{"compound": "Ni3Co3O8", "space_group": "R-3m", "method": "derived from a Pourbaix diagram (r2SCAN+U, with tabulated energies of ions and oxides)", "maximum Pourbaix decomposition energy per Ni atom at pH 14 from 0.6 to 1.5 V [eV]": 0.54}
{"compound": "perovskite LaNiO3", "space_group": "R-3c", "method": "derived from a Pourbaix diagram (r2SCAN+U, with tabulated energies of ions and oxides)", "maximum Pourbaix decomposition energy per Ni atom at pH 14 from 0.6 to 1.5 V [eV]": 0.95}